Computed values

compound & symmetry & system & measured & theory & remark & computed direct band gap [eV] \\
\hline
Cd2P3Cl & C2/c & (001) surface, 11.3 Å film & - & SCAN & - & 0.334 \\
TlSe-type TlInS2 & I4/mcm & (100) surface, 11.6 Å film & bulk TlInS2 (layered, C2/c): smallest direct gap = 2.58 eV (10 K, absorption and reflection spectroscopy) & r2SCAN+rVV10 & - & 1.363 \\
CdZnS2 & R3m & (11-20) surface, 8.0 Å film & - & GGA-PBE & - & 1.954 \\
Na₃Ag₂F₅ & No. 71 & - & - & GGA-PBE & - & 1.388 \\
Ge₂Sc₂Se₂Te₃ & No. 8 & (010) face, 5.7 Å thick film & - & HSE & - & 1.879 \\
Ca₃BN₃ & No. 123 & - & - & PBE0@PBE & - & 2.262 \\
wurtzite ZnSe & P63mc & (10-10) surface, 14.0 Å film & bulk ZnSe (wurtzite, P63mc): band gap = 2.8 eV (0 K, direct) & HSE06+D3(BJ) & - & 2.609 \\
ZnSiN₂ (zinc silicon nitride) & No. 156 & (11-20) face, 9.1 Å thick film & - & GGA-PBEsol & - & 1.109 \\
CdSe (cadmium(II) selenide) & - & (10-10)-cut slab, ≈15 Å thick, Se → S substitution at the outermost Se sites & - & RPBE & - & 1.296 \\
ordered CdSe₀.₅Te₀.₅ & No. 160 & - & - & HSE06@PBE & - & 0.788 \\
Ge₅SSeTe₃ & No. 8 & - & - & GLLB-SC & - & 1.088 \\
InGaSSe & No. 160 & two-dimensional structure, 3-layer-thick film & - & HSE06@PBE & - & 1.661 \\
zinc-blende boron monoarsenide & - & (110) face, 11.8 Å thick film & bulk BAs (F-43m): smallest direct gap = 4.12 eV (298 K, ellipsometry) & r2SCAN+D3(BJ) & - & 1.527 \\
HfO2 & P42/nmc & (100) surface, 14.2 Å film & bulk HfO2 (monoclinic, P21/c): smallest direct gap = 5.61 eV (powder, 300 K, diffuse reflectance) & HSE06@PBE & - & 5.591 \\
Rb₂SnF₆ (rubidium hexafluorostannate(IV)) & No. 164 & (10-10) face, 16.1 Å thick film & - & GGA-PBEsol & - & 4.949 \\
1T-SnSSe & - & - & - & DFT-LDA & - & 1.019 \\
ordered Ge₀.₂₅Si₀.₇₅ & No. 156 & (11-20) face, hydrogen-terminated film, 15.6 Å thick & - & PBE0@PBE & - & 2.423 \\
ordered Ga₀.₆Al₀.₄As & No. 44 & (100) face, 4.1 Å thick film & Ga0.6Al0.4As (alloy, F-43m): band gap = 1.92 eV (film, 296 K, band-edge photoluminescence peak energy, composition by AES) & HSE06@PBE & - & 2.380 \\
Hg₂ZnSTe₂ & No. 44 & (010) face, 8.8 Å thick film & - & HSE & - & 1.284 \\
LiBiSeTe & Pmn21 & (100) surface, 4.4 Å film & - & HSE06@PBE & - & 1.835 \\
molybdic anhydride-II & No. 11 & two-dimensional structure, 3-layer-thick film & MoO3 (orthorhombic alpha-MoO3, Pnma): smallest direct gap = 3.2 eV (nanostructure, diffuse reflectance spectroscopy) & HSEsol & - & 4.147 \\
ordered CdSe₀.₈Te₀.₂ & No. 119 & (100) face, 6.7 Å thick film & CdSe0.8Te0.2 (alloy, P63mc): band gap = 1.56 eV (film, optical absorption) & GGA-PBE & - & 1.242 \\
ScInO₃ & No. 148 & (0001) face, 9.6 Å thick film & - & HSEsol & - & 4.425 \\
corundum-type In2O3 & R-3c & (0001) surface, 9.8 Å film & bulk In2O3 (cubic, Ia-3): band gap = 2.8 eV & PBE0@PBE & - & 3.391 \\
ordered In₀.₈Al₀.₂Sb & No. 44 & (100) face, 9.1 Å thick film & - & GGA-PBE & - & 0.814 \\
monoclinic InGaO₃ & - & (100) face, 12.7 Å thick film & bulk InGaO3 (β-Ga2O3 type, C2/m): band gap = 3.3 eV (approximate) & PBE+D3(BJ) & - & 1.815 \\
α-cristobalite GeO2 & P41212 & (001) surface, 5.5 Å film & bulk GeO2 (rutile, P42/mnm): band gap = 4.6 eV (single crystal, spectroscopic ellipsometry) & GGA-PBEsol & - & 2.134 \\
HgMg₃S₂Te₂ & No. 156 & (11-20) face, 10.8 Å thick film & - & GGA-PBEsol & - & 1.536 \\
GaAlPSb & No. 160 & - & - & HSE06@PBE & - & 1.037 \\
Mg₄Sb₂O & No. 139 & (001) face, 21.6 Å thick film & - & HSEsol & - & 0.858 \\
GeSi₂N₄ & No. 11 & (010) face, 7.4 Å thick film & - & revPBE & - & 1.127 \\
SrMg2FeH8 & P-3m1 & (10-10) surface, 7.8 Å film & - & HSE & doubtful & 4.039 \\